Computed values

SiGe (P63/mmc) by r2SCAN meta-GGA (remark: without LO-TO splitting) → top optical phonon 266 cm⁻¹ [experiment: Si0.5Ge0.5 (diamond-type random alloy, Fd-3m): highest zone-centre phonon = 490 cm⁻¹ (film, 300 K, Raman scattering)]
ZrGeO4 (P-4m2) by rigid-ion Morse (force field) (remark: without LO-TO splitting) → top optical phonon 1000 cm⁻¹ [experiment: ZrGeO4 (I41/a): highest zone-centre phonon = 802 cm⁻¹ (powder, Raman spectroscopy)]
Co4Ag (C2) by EAM (force field) (remark: without LO-TO splitting) → top optical phonon 288 cm⁻¹
Sc3YN (Pm-3m) by MACE-MPA-0 (machine-learned potential) (remark: without LO-TO splitting) → top optical phonon 229 cm⁻¹
TaMo2N3 (P-6m2) by PET-OMat-S (machine-learned potential) (remark: without LO-TO splitting) → top optical phonon 543 cm⁻¹
B20 CoSi (P213) by RPBE (remark: without LO-TO splitting) → top optical phonon 420 cm⁻¹ [experiment: highest zone-centre phonon = 423.4 cm⁻¹ (B20 cubic, single crystal, 40 K, inelastic neutron scattering)]
Zn2SSe (P-4m2) by PET-MAD-S 1.6 (machine-learned potential) (remark: without LO-TO splitting) → top optical phonon 284 cm⁻¹
CuAu-ordered Ga2PAs (P-4m2) by PBE+rVV10L (remark: without LO-TO splitting) → top optical phonon 336 cm⁻¹
CuAc4HgGe2 (R-3m) by PET-OMat-S (machine-learned potential) (remark: without LO-TO splitting) → top optical phonon 120 cm⁻¹
K6TaNbSe16 (C2) by MACE-MPA-0 (machine-learned potential) (remark: without LO-TO splitting) → top optical phonon 263 cm⁻¹
SrPbNb2O6 (P4/mmm) by DFT (PBE) (remark: without LO-TO splitting) → top optical phonon 604 cm⁻¹
Sr2InTaN4 (C2/m) by PET-MAD-S 1.6+D3(BJ) (machine-learned potential) (remark: without LO-TO splitting) → top optical phonon 657 cm⁻¹